First-principles data

Task: estimate the MACE-MPA-0 (machine-learned potential) result for CaBi2HfO6 (R3) (-2.4% biaxial strain in the (0001) plane).
Answer: average volume per atom 15 Å3/atom

Q: What does r2SCAN give for Al3AsIn2Sb4 (R3m)?
A: The average volume per atom is 30 Å3/atom.

Task: estimate the EAM (force field) result for Ti2W (I4/mmm) (-1.5% biaxial strain in the (001) plane) (remark: doubtful: it relaxed to a cell whose proportions differ from the given one's by over 8%).
Answer: average volume per atom 17 Å3/atom

Task: estimate the r2SCAN result for CGaW2 (P63/mmc) (at p = 3 GPa).
Answer: average volume per atom 13 Å3/atom

Task: estimate the r2SCAN result for P2SnZn (P-4m2) (+1% (001) biaxial strain).
Answer: average volume per atom 23 Å3/atom

When BaNiO2 (Cmcm) is measured, the volume is 15.66 Å³/atom (diffraction).
Q: What does rigid-ion Morse (force field) give for BaNiO2 (Cmcm) (remark: doubtful: it relaxed to a cell whose proportions differ from the given one's by over 8%)?
A: The average volume per atom is 17 Å3/atom.

Task: estimate the PBEsol result for Li8PoTe3 (Pm-3m).
Answer: average volume per atom 23 Å3/atom

Task: estimate the PET-OMat-S (machine-learned potential) result for Al9NiTi2 (P-1).
Answer: average volume per atom 16 Å3/atom

Task: estimate the HSE06 result for La2AlGe (C2).
Answer: average volume per atom 28 Å3/atom

Q: What does PBEsol give for stannite-type CdCu2SnTe4?
A: The average volume per atom is 29 Å3/atom.

Q: What does vdW-DF-cx give for CaMg3Se4 (Cm) (-3.6% uniaxial strain along [010])?
A: The average volume per atom is 29 Å3/atom.

Q: What does HSE03 give for CoMg3Ni2Pt6 (C2/m) (remark: doubtful)?
A: The average volume per atom is 15 Å3/atom.

Q: What does r2SCAN give for ordered AgI0.5Cl0.5 (P4/mmm)?
A: The average volume per atom is 25 Å3/atom.

In experiments on PdSe (P42/mbc) at ambient pressure, the volume is 19.50 Å³/atom (153 K, diffraction).
Task: estimate the PBEsol result for PdSe (P42/mmc) (at p = 1.5 GPa).
Answer: average volume per atom 21 Å3/atom

Experimentally, HfSi (Pnma) has a volume of 16.97 Å³/atom (diffraction).
Task: estimate the AM05 result for FeB-type HfSi (Pnma).
Answer: average volume per atom 17 Å3/atom

As measured, unstrained GeP2Zn (I-42d) has a volume of 20.05 Å³/atom (diffraction).
Q: What does SevenNet-0 (machine-learned potential) give for chalcopyrite-type GeP2Zn (-1% (110) biaxial strain)?
A: The average volume per atom is 20 Å3/atom.